Simulation summary

Formula & Symmetry & Case & Functional & Remark & Result & measured \\
\hline
Sc$_{3}$PtZn$_{3}$Si$_{2}$ & P-62m, no. 189 & - & PBEsol & - & elastic constant C33 167.0 GPa; elastic constant C44 85.65 GPa; Poisson's ratio (Hill average) 0.285; longitudinal speed of sound in a polycrystal 5.429 km/s; transverse speed of sound in a polycrystal 2.977 km/s; elastic Debye temperature 388.7 K & - \\
Cu$_{2}$Ga$_{2}$Se$_{3}$S & C2, no. 5 & at 3 GPa & HSE06 & - & lowest optical phonon at the zone centre (negative if imaginary) 62.76 cm⁻¹ & - \\
KRbAg2O4 & Amm2 & at 5 GPa & PBEsol & without LO-TO splitting & top optical phonon 613 cm-1 & - \\
Sn3AsO4F3 & R3 & - & r2SCAN & - & mean electron mass 1.08 m_e & - \\
AgAlS$_{2}$ & P3m1, no. 156 & +1.5% biaxial strain in the (11-20) plane & HLE16 & - & mean electronic relative permittivity 5.580; long-wavelength refractive index (mean over directions) 2.362 & unstrained AgAlS2 (chalcopyrite, I-42d): refractive index 2.3 \\
Y$_{2}$H$_{2}$TeSe$_{3}$ & Pm, no. 6 & - & rVV10 & doubtful & hole mass (harmonic mean over directions) 0.447 m_e & - \\
CsRbY$_{2}$Se$_{4}$ & P-6m2, no. 187 & - & r2SCANh & - & calculated smallest direct gap 3.672 eV & - \\
Pt$_{2}$InGa & P4/mmm, no. 123 & - & LDA & - & density of states within about 0.2 eV of the Fermi level 0.404 states/eV per atom & - \\
CsRbTe$_{2}$ & Pmc2$_{1}$, no. 26 & - & WC & doubtful: it includes the strain energy of another functional's geometry & energy of formation -0.82 eV/atom & - \\
M-YTaO$_{4}$ & C2/c, no. 15 & +3% uniaxial strain along [100] & PET-OMAD-S (machine-learned potential) & - & volume 12.2 Å³/atom & unstrained YTaO4 (P2/c): volume 12.22 Å³/atom (diffraction) \\
TiNb2B6 & R-3m & - & r2SCAN & - & energy of formation -0.89 eV/atom & - \\
Ni$_{2}$VPO$_{7}$ & Cm, no. 8 & - & r2SCAN+rVV10 & - & energy of formation -2.05 eV/atom & - \\
Ba$_{3}$CaO$_{4}$ & Pm-3m, no. 221 & - & PBEsol+D3(BJ) & - & calculated band gap 1.94 eV & - \\
infinite-layer SrCuO$_{2}$ & P4/mmm, no. 123 & +0.8% biaxial strain in the (001) plane & HSE06 & - & calculated band gap 0.00 eV & unstrained SrCuO2 (phase not stated): optical gap 1.8 eV \\
SiGe & Pmma, no. 51 & - & GFN1-xTB (tight binding) & - & energy relative to the zinc blende structure -18.39 meV/atom & - \\
In$_{2}$Se$_{5}$S & P1, no. 1 & -1% uniaxial strain along [001] & HSE06+D3(BJ) & - & calculated smallest direct gap 1.502 eV; energy relative to the unstrained cell 0.246 meV/atom; uniaxial stress, positive in tension -0.308 GPa & - \\
Co$_{7}$Ag & Fm-3m, no. 225 & on the lattice of Co7Cu & MACE-MPA-0 (machine-learned potential) & - & lowest optical phonon at the zone centre (negative if imaginary) 92.62 cm⁻¹ & - \\
α-CdO$_{4}$S & - & P = 4 GPa & r2SCAN & - & volume 11.7 Å³/atom & CdO4S (Pmn21) at ambient pressure: volume 12.12 Å³/atom (diffraction) \\
Cs2Rb2NaLi3S4 & Fmm2 & - & r2SCAN & - & calculated smallest direct gap 3.326 eV & - \\
ScPd$_{2}$Cu & I4/mmm, no. 139 & - & optB88-vdW & - & energy of formation -0.73 eV/atom & - \\
BaPdGe$_{3}$ & I4mm, no. 107 & at 0.5 GPa & r2SCAN & - & density of states within about 0.2 eV of the Fermi level 0.381 states/eV per atom & - \\
LaYAg$_{2}$ & P4/mmm, no. 123 & - & LDA & - & density of states within about 0.2 eV of the Fermi level 0.906 states/eV per atom; mean Fermi velocity 3.926 10⁵ m/s & - \\
CuSiTe3 & R-3 & - & r2SCAN & - & calculated band gap 0.00 eV & - \\
Hf$_{2}$ZrSSe$_{5}$ & Cm, no. 8 & -2% biaxial strain in the (001) plane & rVV10 & - & energy relative to the unstrained cell 8.715 meV/atom; mean in-plane stress, positive in tension -2.834 GPa & - \\
Sr$_{2}$Ru$_{4}$Ge$_{2}$AsP & Amm2, no. 38 & - & r2SCAN+rVV10 & doubtful & density of states within about 0.2 eV of the Fermi level 0.427 states/eV per atom & - \\
Ru4CoAl5 & P4/mmm & - & PET-OMat-S (machine-learned potential) & - & elastic constant C44 121.2 GPa; Poisson's ratio (Hill average) 0.280; longitudinal speed of sound in a polycrystal 6.517 km/s; transverse speed of sound in a polycrystal 3.605 km/s; elastic Debye temperature 505.7 K & - \\
Cu$_{2}$ZnHfS$_{4}$ & I-42m, no. 121 & - & r2SCAN & - & lowest optical phonon at the zone centre (negative if imaginary) 66.58 cm⁻¹ & - \\
AuCu2 & C2/m & - & r2SCAN & - & density of states within about 0.4 eV of the Fermi level 0.287 states/eV per atom & - \\
Sr$_{3}$Ca$_{2}$Bi$_{2}$O$_{2}$ & P-4m2, no. 115 & - & PBEsol & - & energy of formation -1.77 eV/atom & - \\
Mg3CdSSeTe2 & Cm & at 1 GPa & optB88-vdW & - & calculated band gap 1.57 eV & - \\
Ca$_{3}$Al$_{2}$As$_{4}$ & C2/c, no. 15 & -1.2% biaxial strain in the (010) plane & PET-MAD-S 1.6 (machine-learned potential) & - & volume 23.8 Å³/atom & - \\
La$_{3}$BiO$_{3}$ & C2/m, no. 12 & - & r2SCAN & - & volume 22.5 Å³/atom & - \\